{"formula": "Ca2MgAu", "sg": "P4/mmm", "case": "(110) surface, 7.6 Å film", "xc": "HSE06", "remark": "doubtful: it includes the strain energy of another functional's geometry", "surface energy σ [J/m^2]": 0.60}
{"formula": "YPtAg", "case": "(010) slab, roughly 14 angstroms thick, using the ordered phase's crystallographic axes, outermost yttrium atoms replaced by lutetium", "xc": "HSE12s", "density of states within about 0.2 eV of the Fermi energy [states/eV per atom]": 0.350}
{"formula": "RbK2Cl3", "sg": "Immm", "case": "(010) surface, 9.5 Å film", "xc": "r2SCAN", "average nearest-neighbor distance [angstrom]": 3.166, "height difference between the highest and lowest nuclei in the film [angstrom]": 6.504, "minimum interatomic distance [angstrom]": 3.140}
{"formula": "tetragonal Ba2YFe3O8", "sg": "P4/mmm", "xc": "r2SCAN", "remark": "not the ground state", "density of states within about 0.4 eV of the Fermi energy [states/eV per atom]": 0.181, "spin polarisation near the Fermi level [%]": -57.98, "max. atomic spin moment ms [Bohr magnetons]": 3.843, "experimental value": "ordered moment 3.49 μB (for Fe, 295 K, neutron powder diffraction)"}
{"formula": "orthorhombic TiCu2", "sg": "Cmcm", "case": "(010)-oriented surface, 4.5 Å thick film", "xc": "r2SCAN", "remark": "doubtful: it includes the strain energy of another functional's geometry", "surface energy σ [J/m^2]": 1.71}
{"formula": "YPt2Ge", "sg": "Pnma", "case": "In substituting for Ge, 1 in 8", "xc": "r2SCAN", "density of states within about 0.4 eV of the Fermi energy [states/eV per atom]": 0.328}
{"formula": "orthorhombic GeSi3", "sg": "Pmmn", "case": "(001)-oriented surface, H-passivated thin film, t = 5.5 Å", "xc": "r2SCAN", "electron affinity χ [eV]": 3.23}
{"formula": "tetragonal Mg3Ge2", "sg": "P4_32_12", "case": "(100)-oriented surface, 10.6 Å thick film", "xc": "LDA", "electron work function [eV]": 3.99}